First-principles data

| crystal | symmetry | system | observed | method | remark | result |
|---|---|---|---|---|---|---|
| Sr₂TiPbO₆ | Fm-3m | - | - | PBEsol | - | density ρ 6.541 g/cm3; mean nearest-neighbour (NN) spacing 2.142 Å; unit-cell parameter a 8.115 Å; Pb-site bond length averaged over the 6 nearest neighbours 2.121 Å |
| Sc5Al3N8 | P3m1 | - | - | PBE | - | density ρ 3.326 g/cm3; mean nearest-neighbour (NN) spacing 1.986 Å; unit-cell parameter a 3.404 Å; c-axis length 20.78 Å; Sc-site bond length averaged over the 4 nearest neighbours 2.078 Å |
| ordered Hf₀.₅Ti₀.₅O₂ | P2₁/m | - | Hf0.5Ti0.5O2 (Pbcn): density = 7.21 g/cm³ | PBEsol | - | density ρ 7.633 g/cm3; mean nearest-neighbour (NN) spacing 1.970 Å; unit-cell parameter a 5.605 Å; b lattice parameter 3.340 Å; c-axis length 7.182 Å; angle between the a and c axes of the conventional cell 110.0 deg |
| rock-salt zinc(II) sulfide | - | - | ZnS (phase not stated): density = 4.1 g/cm³ | rev-vdW-DF2 | - | density ρ 4.939 g/cm3; mean nearest-neighbour (NN) spacing 2.540 Å; unit-cell parameter a 5.079 Å; Zn-site bond length averaged over the 3 nearest neighbours 2.540 Å |
| Mg5Zn3S8 | R3m | - | - | PBE | - | density ρ 3.390 g/cm3; mean nearest-neighbour (NN) spacing 2.588 Å; unit-cell parameter a 3.645 Å; c-axis length 73.34 Å; S-site bond length averaged over the 6 nearest neighbours 2.601 Å |
| Ba₂ZrSnO₆ | P4/mmm | - | - | PBE | - | density ρ 6.480 g/cm3; mean nearest-neighbour (NN) spacing 2.268 Å; unit-cell parameter a 4.217 Å; c-axis length 8.366 Å; Sn-site bond length averaged over the 6 nearest neighbours 2.098 Å |
| SnBi5 | P-62m | - | - | PBEsol | - | density ρ 10.89 g/cm3; mean nearest-neighbour (NN) spacing 3.414 Å; Sn-site bond length averaged over the 12 nearest neighbours 3.452 Å |
| NbAl₅ | P6₃22 | - | - | r²SCAN | - | density ρ 3.948 g/cm3; mean nearest-neighbour (NN) spacing 2.785 Å; unit-cell parameter a 4.971 Å; c-axis length 8.958 Å; Nb-site bond length averaged over the 12 nearest neighbours 2.827 Å |
| GeZrO₃ | Amm2 | - | - | PBE | - | density ρ 4.837 g/cm3; mean nearest-neighbour (NN) spacing 1.958 Å; unit-cell parameter a 4.040 Å; b lattice parameter 5.839 Å; c-axis length 6.166 Å; Zr-site bond length averaged over the 6 nearest neighbours 2.127 Å |
| PbZnTe₂ | R-3m | - | - | PBE | - | density ρ 7.532 g/cm3; mean nearest-neighbour (NN) spacing 3.004 Å; unit-cell parameter a 4.317 Å; c-axis length 21.63 Å; Zn-site bond length averaged over the 6 nearest neighbours 2.925 Å |
| In2SbAs | Pmm2 | - | - | PBE | - | density ρ 5.367 g/cm3; mean nearest-neighbour (NN) spacing 2.757 Å; unit-cell parameter a 4.541 Å; b lattice parameter 4.541 Å; c-axis length 19.19 Å; Sb-site bond length averaged over the 4 nearest neighbours 2.841 Å |
| Fe₃Ge | Pm-3m | ε_[110] = -1.5%, uniaxial | - | PBEsol | - | density ρ 8.613 g/cm3; mean nearest-neighbour (NN) spacing 2.505 Å; smallest first-neighbour distance of iron 2.505 Å; maximum first-shell Fe–neighbour separation r_max 2.548 Å; average transverse strain 0.502 % |
| LuSr₂VO₆ | P4/mmm | - | - | PBE | - | density ρ 6.086 g/cm3; mean nearest-neighbour (NN) spacing 2.138 Å; unit-cell parameter a 4.123 Å; c-axis length 7.980 Å; Lu-site bond length averaged over the 6 nearest neighbours 2.111 Å |
| SnCd₃Se₂Te₂ | Pm | - | - | rVV10 | - | density ρ 6.492 g/cm3; mean nearest-neighbour (NN) spacing 2.918 Å; unit-cell parameter a 4.280 Å; b lattice parameter 4.285 Å; c-axis length 12.12 Å; angle between the a and c axes of the conventional cell 90.01 deg |
| Mo2TiCrN4 | P2/m | - | - | PBE | - | density ρ 7.457 g/cm3; mean nearest-neighbour (NN) spacing 2.099 Å; unit-cell parameter a 5.058 Å; b lattice parameter 2.971 Å; c-axis length 5.441 Å; angle between the a and c axes of the conventional cell 108.7 deg |
| α-titanium | - | - | density = 4540 kg/m³ (at STP), a = 2.95, c = 4.683 Å (293 K) | PBE | - | density ρ 4.595 g/cm3; mean nearest-neighbour (NN) spacing 2.874 Å; unit-cell parameter a 2.933 Å; c-axis length 4.645 Å; Ti-site bond length averaged over the 12 nearest neighbours 2.903 Å |
| Ba₂PbNbO₆ | P4/mmm | - | - | r²SCAN | - | density ρ 7.093 g/cm3; mean nearest-neighbour (NN) spacing 2.217 Å; unit-cell parameter a 6.102 Å; c-axis length 4.217 Å; Nb-site bond length averaged over the 6 nearest neighbours 2.009 Å |
| CoMnSb | I-4m2 | - | - | PBEsol | not the ground state | density ρ 8.195 g/cm3; mean nearest-neighbour (NN) spacing 2.494 Å; unit-cell parameter a 4.092 Å; c-axis length 5.703 Å; Co-site bond length averaged over the 8 nearest neighbours 2.494 Å |
| Al4TeSe2S | P3 | - | - | PBE+D3(BJ) | - | density ρ 3.505 g/cm3; mean nearest-neighbour (NN) spacing 2.430 Å; unit-cell parameter a 6.516 Å; c-axis length 16.45 Å |
| monoclinic HfO2 | P21/c | - | density = 10.108 g/cm³ (monoclinic, baddeleyite type, 298 K, X-ray density), a = 5.117, b = 5.175, c = 5.291 Å (on the paper's own axes) | r²SCAN | - | density ρ 10.24 g/cm3; mean nearest-neighbour (NN) spacing 2.066 Å; unit-cell parameter a 5.093 Å; b lattice parameter 5.159 Å; c-axis length 5.270 Å; angle between the a and c axes of the conventional cell 99.49 deg |
| Fe₃PtCo₄ | P4/mmm | - | - | PBEsol | - | density ρ 10.85 g/cm3; mean nearest-neighbour (NN) spacing 2.413 Å; unit-cell parameter a 5.717 Å; c-axis length 2.803 Å; Co-site bond length averaged over the 12 nearest neighbours 2.557 Å |
| NaSb | F-43m | - | NaSb (P21/c): density = 4.03 g/cm³ (X-ray) | PBE | - | density ρ 2.816 g/cm3; mean nearest-neighbour (NN) spacing 3.026 Å; unit-cell parameter a 6.989 Å; closest interatomic contact involving sodium 3.026 Å |
| TaSiGe₂ | P-4m2 | - | - | r²SCAN | - | density ρ 6.345 g/cm3; mean nearest-neighbour (NN) spacing 2.442 Å; unit-cell parameter a 3.924 Å; c-axis length 24.08 Å; Ta-site bond length averaged over the 4 nearest neighbours 2.537 Å |
| lutetium monotelluride | P-6m2 | - | - | PBEsol | - | density ρ 9.461 g/cm3; mean nearest-neighbour (NN) spacing 3.011 Å; unit-cell parameter a 3.947 Å; c-axis length 3.935 Å; closest interatomic contact involving lutetium 3.011 Å |
| Mn2CoNi | P2/m | - | - | PBE | not the ground state | density ρ 8.274 g/cm3; mean nearest-neighbour (NN) spacing 2.436 Å; unit-cell parameter a 2.451 Å; b lattice parameter 4.048 Å; c-axis length 4.642 Å; angle between the a and c axes of the conventional cell 97.54 deg |
| B2 NbRu | Pm-3m | - | a = 3.184 Å (diffraction) | LDA | - | density ρ 10.67 g/cm3; mean nearest-neighbour (NN) spacing 2.696 Å; unit-cell parameter a 3.114 Å; Nb-site bond length averaged over the 8 nearest neighbours 2.696 Å |
| Hf4VC5 | R-3m | - | - | PBEsol | - | density ρ 11.88 g/cm3; mean nearest-neighbour (NN) spacing 2.248 Å; unit-cell parameter a 3.202 Å; c-axis length 38.96 Å; V-site bond length averaged over the 6 nearest neighbours 2.166 Å |
| RhCo | P-6m2 | - | - | PBEsol | - | density ρ 11.03 g/cm3; mean nearest-neighbour (NN) spacing 2.496 Å; unit-cell parameter a 2.609 Å; c-axis length 16.54 Å |
| MnNi2Si | P4/mmm | - | - | PBEsol | - | density ρ 7.350 g/cm3; mean nearest-neighbour (NN) spacing 2.404 Å |
| CrSi | F-43m | - | CrSi (P213): density = 5.43 g/cm³ (pycnometry) | PBE | - | density ρ 3.243 g/cm3; mean nearest-neighbour (NN) spacing 2.370 Å; unit-cell parameter a 5.474 Å; closest interatomic contact involving chromium 2.370 Å |
| Ti₂PdCu | Pmm2 | - | - | PBEsol | - | density ρ 7.637 g/cm3; mean nearest-neighbour (NN) spacing 2.665 Å; unit-cell parameter a 2.703 Å; b lattice parameter 4.480 Å; c-axis length 4.770 Å; Cu-site bond length averaged over the 12 nearest neighbours 2.727 Å |
| 1T-FeCl2 | P-3m1 | started as C2/m | FeCl2 (lawrencite, R-3m): density = 3.16 g/cm³ (specific gravity) | rev-vdW-DF2 | - | density ρ 3.464 g/cm3; mean nearest-neighbour (NN) spacing 2.449 Å; unit-cell parameter a 3.473 Å; c-axis length 5.818 Å; closest interatomic contact involving iron 2.449 Å |